Simulation summary

Q: What does rev-vdW-DF2 give for hafnium disulphide (R-3m, no. 166) (external pressure of 0.5 GPa)?
A: The calculated energy band gap is 0.79 eV.
When HfS2 (hexagonal) at ambient pressure is measured, the band gap is 2.0 eV (indirect).

Q: What does HSE06 give for PtSr2P (Amm2, no. 38)?
A: The calculated energy band gap is 0.00 eV.

Q: What does vdW-DF3-opt1 give for La3N2S (C2/m, no. 12)?
A: The calculated energy band gap is 0.00 eV.

Q: What does HISS give for Sn3S5Se (P3m1, no. 156)?
A: The calculated energy band gap is 0.75 eV.

Q: What does HSE06+D3 give for xenon (P63/mmc, no. 194)?
A: The calculated energy band gap is 7.38 eV.
Experimentally, Xe (Fm-3m) has a band gap of 9.33 eV (limit of the j=3/2 exciton series).

Task: estimate the r2SCAN+D4 result for InGa6P7 (R3m) (at 2 GPa).
Answer: calculated energy band gap 1.48 eV

Q: What does HISS give for Ta4ZrNbC2N4 (Cm)?
A: The calculated energy band gap is 0.00 eV.

Task: estimate the HSE06 result for Ta2NiS2O4 (Cm, no. 8).
Answer: calculated energy band gap 1.81 eV

Task: estimate the HSE06 result for TaPtGa (F-43m).
Answer: calculated energy band gap 1.64 eV

Q: What does HSE06 give for CuNiRuTa (Pmmm, no. 47) ((001) in-plane biaxial strain of -1.6%)?
A: The calculated energy band gap is 0.00 eV.

Task: estimate the HSE06 result for LiNbO3-type MgTiO3 (R3c) (+1% biaxial strain in the (10-10) plane).
Answer: calculated energy band gap 5.12 eV
In the lab, unstrained MgTiO3 (geikielite, R-3) shows a band gap of 3.7 eV.

Q: What does HSE06 give for Ga2NAs (P-4m2, no. 115) (applied [110]–[001] shear of +3%)?
A: The calculated energy band gap is 0.56 eV.